face-centered cubic lead by PET-OMAD-S (machine-learned potential) -> polycrystalline longitudinal sound velocity 2.083 km s⁻¹, shear sound speed (polycrystalline) 0.840 km s⁻¹, θ$_D$^el 91.09 K [observed: longitudinal speed of sound 2160 m/s (293 K), transverse speed of sound 690 m/s, or 0.69 km/s (298 K, rolled), Debye temperature 88 K (fcc)]
Pt$_2$In$_3$ in P$\bar{3}$m1 by GGA-PBE (remark: doubtful: it includes the strain energy of another functional's geometry) -> formation energy from the elements -0.46 eV/atom
rock-salt zinc selenide by GGA-PBEsol -> formation energy from the elements -0.41 eV/atom [observed: ZnSe (F-43m): formation enthalpy -163 kJ/mol (298 K)]
zinc-blende BeS in F-43m, +1.6% uniaxial strain along [111] by DFT-LDA -> cell volume per atom 14.0 A^3/atom
Sr$_2$ZnN$_2$ in I4/mmm, (001) in-plane biaxial strain of +1.5% by PET-MAD-S 1.6 (machine-learned potential) -> lattice thermal conductivity (κ$_{xx}$ + κ$_{yy}$ + κ$_{zz}$)/3 at room temperature 4.464 W/(m K), κ$_L$ perpendicular to c at room temperature 4.185 W/(m K), lattice thermal conductivity κ$_L$ along c at room temperature 5.021 W/(m K), average lattice thermal conductivity of the isotopically pure crystal at room temperature 4.545 W/(m K)
BGaAl2N4 in I-4 by GGA-PBEsol -> formation energy from the elements -1.09 eV/atom
c-boron arsenide, at a pressure of 9 GPa by GGA-PBEsol -> shear modulus (VRH average) 138.5 GPa, polycrystalline Young's modulus (Hill) 329.4 GPa, elastic stiffness c11 319.3 GPa, elastic stiffness c12 105.5 GPa, elastic stiffness c44 164.6 GPa [observed: BAs (cubic, F-43m) at ambient pressure: Young's modulus 388 GPa (single crystal), C11 285 GPa (single crystal, 298 K), C12 79.5 GPa (single crystal, 298 K), C44 149 GPa (single crystal, 298 K); BAs (zinc blende, F-43m) at ambient pressure: shear modulus 128 GPa (single crystal, from measured elastic constants)]
alpha′-Ag$_3$In, at a pressure of 7.5 GPa by GGA-PBEsol -> Poisson's ratio (Hill) 0.384, polycrystalline longitudinal sound velocity 4.224 km s⁻¹, shear sound speed (polycrystalline) 1.833 km s⁻¹, θ$_D$^el 241.3 K
CsCl-type ZrRu by GGA-PBE -> bulk modulus B 186 GPa
half-Heusler titanium cobalt antimonide, (001) in-plane biaxial strain of +1.2% by GGA-PBEsol (remark: without LO-TO splitting) -> top zone-centre optical mode 261 cm⁻¹ [observed: unstrained TiCoSb (half-Heusler, F-43m): highest zone-centre phonon 264 cm⁻¹ (300 K, Raman spectroscopy)]
zinc-blende indium phosphide by GGA-PBEsol -> lattice thermal conductivity (κ$_{xx}$ + κ$_{yy}$ + κ$_{zz}$)/3 at room temperature 64.64 W/(m K), average lattice thermal conductivity of the isotopically pure crystal at room temperature 65.35 W/(m K) [observed: thermal conductivity 68 W/(m K) (zincblende, 298 K)]
Ta2ZrC3 in I4/mmm by GGA-PBEsol -> bulk modulus B 306 GPa